WMoS3Se (Cm), +3% biaxial strain in the (100) plane by r2SCAN+rVV10 => average electron effective mass 0.49 mₑ
hcp Co by WC => magnetic moment 1.59 Bohr magnetons per atom; vs lab value: saturation moment per atom = 1.7 μB (bulk)
TiTaAl6 (C2/m) by optB88-vdW (remark: doubtful: it includes the strain energy of another functional's geometry) => ΔHf -0.37 eV atom⁻¹
orthorhombic Tl2CoF5 (Cmcm) by PBE+U => magnetic moment 0.00 Bohr magnetons per atom
tetragonal NiCu (P4/nmm) by DFT (r2SCAN) => computed band gap 0.00 eV
K2NiF4-type Sr2SnO4 (I4/mmm), under biaxial strain of +1% in the (001) plane by PBEsol+D3 => computed direct band gap 2.933 eV; vs lab value: unstrained Sr2SnO4 (Cmce): optical gap = 4.6 eV (roughly, at an unstated temperature, by optical absorption)
InGa3Se4 (P3m1), +2.4% uniaxial strain along [11-20] by PBE+D3(BJ) (remark: without LO-TO splitting) => highest optical phonon frequency at Γ 293 1/cm
tetragonal Ba2Zr6BCl17 (I4/m) by PBE0@PBE => computed band gap 2.38 eV
zinc-blende ZnSe (F-43m), (001) biaxial strain, ε∥ = +3.6%, ε⊥ = 0 by PBEsol0 => computed direct band gap 2.305 eV; vs lab value: unstrained ZnSe (F-43m): band gap = 2.58 eV (298 K)
monoclinic InAl5N6 (Cm) by DFT (PBE) => atomic volume 11.5 Å3/atom
HfNbSi2O8 (P2), -3.6% uniaxial strain along [100], other dimensions held by DFT (r2SCAN) (remark: doubtful: the average over energy may be far from the value at the Fermi level itself, and can even change the other way) => DOS near EF (about ±0.4 eV) 0.306 states/eV per atom
BN (Fmm2), -1% uniaxial strain along [010] by PBE0 => computed direct band gap 6.663 eV; vs lab value: BN (hexagonal (layered), P63/mmc): smallest direct gap = 6.42 eV (film, 300 K, photocurrent excitation spectroscopy)
cotunnite-type BaH2, uniaxial strain ∥ [100]: -2.4% by CHGNet 0.3.0+D3(BJ) (machine-learned potential) => strain-induced change in total energy 0.727 meV atom⁻¹, σ (uniaxial, tension positive) -0.486 GPa
tetragonal Zr3TiN4 (I4/mmm) by PET-OMAD-S (machine-learned potential) => energy relative to the ordered P4/mmm structure 3.126 meV atom⁻¹
beta-Si3N4 (P63/m), (10-10) biaxial strain, ε∥ = +2%, ε⊥ = 0 by DFT (PBEsol) => computed band gap 3.86 eV; vs lab value: unstrained Si3N4 (amorphous): band gap = 5.0 eV (stoichiometric)
trigonal VMoC (P3m1), under biaxial strain of +1% in the (11-20) plane by DFT (PBE) => strain perpendicular to the (11-20) plane -0.493 %